half-Heusler LiMgBi (F-43m): calculated and measured properties

Band gap: calculated: vdW-DF-cx 0.54 eV; HSEsol 0.78 eV; evGW0@r2SCAN 1.44 eV; HSE06@PBE 1.33 eV; mBJ 1.26 eV; GW (G0W0@PBE) 1.19 eV; r2SCAN 1.07 eV; PBEsol+D3 0.68 eV; LDA 0.65 eV; evGW0 1.24 eV; GW (G0W0@r2SCAN) 1.43 eV; HSE06 1.07 eV; PBE 0.41 eV; PBEsol 0.50 eV | experiment: 0.4 eV (antifluorite type)
Lattice thermal conductivity at 300 K: calculated: Boltzmann equation in PET-MAD (on a structure that the potential relaxed and DFT didn't), by the Boltzmann equation in a learned potential 9.5 W/(m K); Boltzmann equation in r2SCAN 7.14 W/(m K); r2SCAN+rVV10 7.4 W/(m K) | experiment: 5.2 W/(m K) (thermal conductivity, single crystal, 300 K, thermal transport on a homemade instrument)
Lattice constant a: calculated: PBEsol 6.747 Å; LDA 6.668 Å | experiment: 6.75 Å (295 K, powder X-ray diffraction); 6.73 Å (MgAgAs type)